Simulation summary

## Ca3Zr2TiO9 (Pnma)
DFT-HSE06 results
calculated band gap: 3.92 eV

## KRhO₂ (R3̄m)
DFT-r2SCAN results
net magnetic moment: 0.00 μB per atom

## HgWO4 (I41/amd)
DFT-HSE06 results
calculated band gap: 4.32 eV

## CaYPd₄Au₂ (I4/mmm)
DFT-r2SCAN results
phonon-limited resistivity at 300 K along the best direction in r2SCAN: 4.34 μΩ cm
ratio of the highest to the lowest resistivity by direction in r2SCAN: 1.23
phonon-limited resistivity at 77 K by Ziman's formula in r2SCAN: 0.90 μΩ cm
rise of the phonon-limited resistivity with temperature at 300 K in r2SCAN: 0.35 % per K
Drude lifetime of the electrons at 300 K: 49.4 fs
plasma energy in r2SCAN: 4.46 eV

## ScTi₂B₂O₂ (R3̄m)
r2SCAN+rVV10 results
share of sunlight that a flat surface absorbs: 39 %
plasmonic quality −ε1/ε2 at 633 nm: 0.36
reflectance at 633 nm: 55 %
contrast of the reflectance between polarisations at 633 nm: 9 points

## Pr₄O₄TeSe (P4/mmm), temperature: 300
DFT-r2SCAN results
lattice thermal conductivity in its best direction at 300 K by the Boltzmann equation in r2SCAN: 6.72 W/(m K)
mean lattice thermal conductivity with one isotope of each element at 300 K by the Boltzmann equation in r2SCAN: 5.12 W/(m K)
share of the heat-carrying phonons' scattering that is by four-phonon collisions at 300 K by the Boltzmann equation in r2SCAN: 13 %
free path beyond which half of the heat is carried at 300 K by the Boltzmann equation in r2SCAN: 7.0 nm

## LiGeBr3 (R-3)
r2SCAN, of the electrons alone, at long wavelengths results
birefringence: 0.092
refractive index: 2.152

## LiInTe₂ (P4̄m2)
r2SCAN+rVV10 results
net magnetic moment: 0.00 μB per atom

## BaIr₂P₂ (I4/mmm)
DFT-r2SCAN results
resistivity at 300 K of a square wire 8 nm wide in r2SCAN: 52.0 μΩ cm

## BaSrPt (R3m)
isotropic Eliashberg theory in PBEsol results
superconducting temperature by isotropic Eliashberg theory: 0.0 K

## α-Rh₂As
DFT-r2SCAN results
width of the hyperbolic range of photon energy: 0.00 eV
chroma C*: 12
lightness L*: 76
redness a*: -8
yellowness b*: 9
least plasma energy over polarisations: 6.31 eV

## NaCaP (Amm2)
DFT-r2SCAN results
formation energy: -0.96 eV per atom

## LaLuSc₂O₆ (Pmc2₁)
DFT-r2SCAN results
density: 6.58 g/cm³
energy above competing phases: 41 meV/atom
cohesive energy: 7.14 eV/atom

## InAsF₆ (R3̄)
DFT-r2SCAN results
formation energy: -2.26 eV per atom

## NiAs-type MnSe (P63/mmc)
DFT-HSE06 results
calculated least direct gap: 2.63 eV
experiment: MnSe (F-43m): band gap = 3.4 eV (film)

## SrY₂Te₃Se₃ (Pmmn)
r2SCAN+rVV10 results
width of the hyperbolic range of photon energy: 1.83 eV
chroma C*: 27
lightness L*: 66
redness a*: 18
yellowness b*: 20
least plasma energy over polarisations: 0.19 eV